Simulation summary

We ran r2SCAN on niobium tin phosphide (Nb3SnP2) (P-6m2, no. 187) and found that its incompressibility is 163 GPa.

We ran r2SCAN on HfTa3Ni3Al5 intermetallic (Cm, no. 8) and found that its incompressibility is 176 GPa.

We ran r2SCAN on HoPtAl2 intermetallic (Cmcm, no. 63) and found that its incompressibility is 109 GPa.

When Ti2GaN MAX phase is calculated with r2SCAN, the incompressibility is 168 GPa. In experiments on Ti2GaN (P63/mmc), the bulk modulus is 189 GPa (powder, synchrotron XRD in a diamond anvil cell to 50 GPa).

We ran r2SCAN on tetragonal inverse spinel magnesium orthostannate and found that its incompressibility is 147 GPa.

When vanadium beryllium silicide (V2Be3Si) (P63/mmc, no. 194) is calculated with r2SCAN, the incompressibility is 186 GPa.

When SiO2 (silica) (I-43m, no. 217) is calculated with r2SCAN, the incompressibility is 20 GPa. Measurements on SiO2 (amorphous, fused silica) find a bulk modulus of 38 GPa.

When HfZr4Ta2Nb3Al30 (I4mm, no. 107) is calculated with r2SCAN, the incompressibility is 123 GPa.

When TiCoB3 (Cmcm) is calculated with r2SCAN, the incompressibility is 280 GPa.

When TaOs4Al3 intermetallic (Im-3m, no. 229) is calculated with r2SCAN, the incompressibility is 271 GPa.

When Co3CuSi8 (Pm-3m) is calculated with r2SCAN, the incompressibility is 181 GPa.

When TiTa3 intermetallic (Immm, no. 71) is calculated with r2SCAN, the incompressibility is 165 GPa.

We ran r2SCAN on tantalum vanadium boride (TaVB3) (Cmcm, no. 63) and found that its incompressibility is 293 GPa.

We ran r2SCAN on tantalum carbide (Ta3C2) (R-3m, no. 166) and found that its incompressibility is 292 GPa.

When zirconium tungsten aluminum carbide (ZrW2AlC2) (P63/mmc, no. 194) is calculated with r2SCAN, the incompressibility is 236 GPa.

We ran r2SCAN on cubic HfO2 (Fm-3m) and found that its incompressibility is 271 GPa. In the lab, HfO2 (PbCl2 type, Pnma) shows a bulk modulus of 340 GPa.

We ran PBEsol on Ca4PtSn3 intermetallic (P4/mmm, no. 123) and found that its incompressibility is 49 GPa.

We ran r2SCAN on zirconium cobalt germanide (Zr6CoGe2) (P-62m, no. 189) and found that its incompressibility is 124 GPa.

We ran r2SCAN on CsCl-type YAl and found that its incompressibility is 66 GPa.

We ran r2SCAN on CaHfO3 (calcium hafnate) (R-3, no. 148) and found that its incompressibility is 142 GPa.

We ran r2SCAN on strontium tantalum oxide (Sr3Ta4O12) (Im-3, no. 204) and found that its incompressibility is 193 GPa.

We ran r2SCAN on TiTaV3Al2C3 (R3m) and found that its incompressibility is 196 GPa.

We ran r2SCAN on RuPtBe2 (Fm-3m) and found that its incompressibility is 235 GPa.

When PbY2SnTa2O12 (P2/c, no. 13) is calculated with r2SCAN, the incompressibility is 131 GPa.

We ran r2SCAN on tantalum nickel phosphide (Ta4NiP) (Pmc21, no. 26) and found that its incompressibility is 229 GPa.

When PbGe7O16 (Cmmm, no. 65) is calculated with r2SCAN, the incompressibility is 230 GPa.

When titanium tin nitride (Ti6Sn2N) (Fm-3m, no. 225) is calculated with r2SCAN, the incompressibility is 138 GPa.

We ran r2SCAN on A15 trichromium silicide (ISPIN = 1) and found that its incompressibility is 269 GPa.

We ran r2SCAN+rVV10 on mercury indium gallium oxide (Hg4InGa7O16) (Pmc21, no. 26) and found that its incompressibility is 109 GPa.

We ran PBEsol on TaWCo6 (P-6m2) and found that its incompressibility is 296 GPa.

When titanium chromium boride (TiCrB3) (Cmcm, no. 63) is calculated with r2SCAN, the incompressibility is 205 GPa.

We ran r2SCAN on zirconium telluride (Zr8Te) (P-6m2, no. 187) and found that its incompressibility is 97 GPa.